Calculated properties

| formula | symmetry | system | functional | remark | result | experimental value |
|---|---|---|---|---|---|---|
| monoclinic Ag<sub>2</sub>Ni<sub>3</sub>O<sub>6</sub> | No. 12 | - | r2SCAN+U | - | volume 12 Å³ per atom | - |
| Zn4Ti3O10 | C2/c | - | HSE06 | - | computed least direct gap 4.02 eV; density 5.01 g/cm³; energy above competing phases 24 meV/atom | - |
| (100) monoclinic Zn<sub>2</sub>Sb(BO<sub>3</sub>)<sub>3</sub> surface | No. 15 | - | r2SCAN+rVV10 | - | semilocal ionisation energy 7.67 eV; semilocal electron affinity 4.62 eV | - |
| trigonal La<sub>6</sub>Ge<sub>2</sub>RuS<sub>14</sub> | No. 143 | - | r2SCANh | - | net moment 0.0 μB per atom | - |
| triclinic KNa<sub>7</sub>Ba<sub>4</sub>Mg<sub>4</sub>(PO<sub>4</sub>)<sub>8</sub> | No. 1 | - | HSE06 | - | computed band gap 7.0 eV | - |
| trigonal KSr<sub>2</sub>YPtZn<sub>3</sub> | No. 156 | - | r2SCAN+rVV10 | - | volume 33 Å³ per atom | - |
| tetragonal Si<sub>2</sub>Te<sub>3</sub>I<sub>2</sub> | No. 81 | - | r2SCAN+D4 | - | density 4.14 g/cm³; energy above competing phases 39 meV/atom | - |
| trigonal Pt<sub>3</sub>GaGe<sub>5</sub> | No. 156 | H<sub>i</sub> defect | r2SCAN | - | binding energy of one added H atom -1.00 eV; volume that one added H atom takes up 7.9 Å³; change of the cell's net moment with one H atom added 0.00 μB | - |
| NiCoTaTe2 | Pnma | - | r2SCAN+rVV10 | - | bulk modulus 50 GPa | - |
| monoclinic CsSc<sub>6</sub>Se<sub>8</sub> | No. 10 | - | r2SCAN | - | shear modulus 23 GPa; Young's modulus 58 GPa | - |
| rhombohedral Sc<sub>4</sub>Hf<sub>3</sub>WN<sub>8</sub> | No. 166 | - | PBEsol | - | computed band gap 0.0 eV | - |
| hexagonal Sr<sub>2</sub>CuZn | No. 194 | - | r2SCAN+rVV10 | - | density 3.92 g/cm³; energy above competing phases -9 meV/atom; cohesive energy 2.55 eV/atom; states at Fermi level 0.65 per eV per atom | - |
| monoclinic InTe | No. 12 | - | HSE06+D3 | - | computed least direct gap 1.30 eV; computed band gap with spin-orbit coupling 1.18 eV; density 6.11 g/cm³; energy above competing phases -20 meV/atom | InTe (I4/mcm): band gap = 0.22 eV (polycrystal, optical absorption), density = 6.29 g/cm³ (298 K); InTe (tetragonal TlSe-type, I4/mcm): band gap = 0.4 eV (77 K, scanning tunnelling spectroscopy) |
| orthorhombic LiMg<sub>2</sub>AlO<sub>4</sub> | No. 26 | - | r2SCAN | - | volume 9 Å³ per atom | - |
| monoclinic AlSbO<sub>4</sub> | No. 13 | H<sub>i</sub> defect | the study of a defect in DD-RSH-CAM (with r2SCAN's lattice and size correction) | - | formation energy of interstitial H⁺ at the valence-band top, from H2 gas, by DD-RSH-CAM -3.35 eV | - |
| (001) tetragonal CeSi surface | No. 141 | slab: large | r2SCAN | - | adsorption energy of N by r2SCAN -1.45 eV | - |
| MoO3 | Fdd2 | - | r2SCAN | - | volume 15 Å³ per atom | MoO3 (Pnma): volume = 12.69 Å³/atom (diffraction) |
| orthorhombic Ti<sub>3</sub>RuO<sub>8</sub> | No. 71 | - | r2SCAN | - | net moment 0.0 μB per atom | - |
| Ba7NiIr8F48 | P1 | - | r2SCAN | - | energy of formation -2.6 eV per atom | - |
| pyrochlore Ho<sub>2</sub>V<sub>2</sub>O<sub>7</sub> | - | - | HSE06 | - | volume 11 Å³ per atom | - |
| tetragonal Fe<sub>4</sub>Ni<sub>5</sub>P<sub>4</sub> | No. 87 | - | r2SCAN | - | volume 13 Å³ per atom | - |
| orthorhombic ReOsB<sub>3</sub> | No. 58 | - | r2SCAN | - | bulk modulus 359 GPa | - |
| cubic CaPtSi | No. 198 | - | r2SCAN | - | shear modulus 24 GPa; Young's modulus 65 GPa | - |
| Ti2Ru5OsAl4 | P-3m1 | (11-20) surface | r2SCAN | on (11−20), next to Al, Os, Ru and Ti | energy of N2's fragments side by side in r2SCAN -1.98 eV | - |
| triclinic Mg<sub>2</sub>FeRu(P<sub>2</sub>O<sub>7</sub>)<sub>2</sub> | No. 2 | - | r2SCAN+D4 | - | net moment 0.0 μB per atom | - |
| monoclinic GdAg<sub>8</sub>Cd<sub>2</sub>AuGe<sub>4</sub>Te<sub>8</sub>Se<sub>8</sub> | No. 5 | - | r2SCAN+rVV10 | the magnetic order is undecided | largest atomic moment 6.98 μB; magnetisation 0.09 T; lead of parallel spins over the best other order -2 meV per magnetic atom | - |
| tetragonal Mg<sub>12</sub>AsTe<sub>10</sub>Br | No. 111 | - | r2SCAN+rVV10 | - | density 3.66 g/cm³; energy above competing phases 37 meV/atom; cohesive energy 3.15 eV/atom | - |
| cubic Cu<sub>6</sub>SnO<sub>8</sub> | No. 225 | - | r2SCAN+U | - | computed band gap 1.2 eV | - |
| Li2Hf5B8 | P-3m1 | - | PBEsol | - | net moment 0.0 μB per atom | - |
| trigonal SrCa<sub>3</sub>Se<sub>4</sub> | No. 164 | - | r2SCAN+rVV10 | - | net moment 0.0 μB per atom | - |
| Y2CoIn | P4/mmm | - | r2SCAN | - | shear modulus 42 GPa; Young's modulus 105 GPa | - |
| rhombohedral Nb<sub>2</sub>MoO<sub>6</sub>(SO<sub>4</sub>)<sub>2</sub> | No. 148 | - | r2SCAN+rVV10 | - | energy of formation -2.1 eV per atom | - |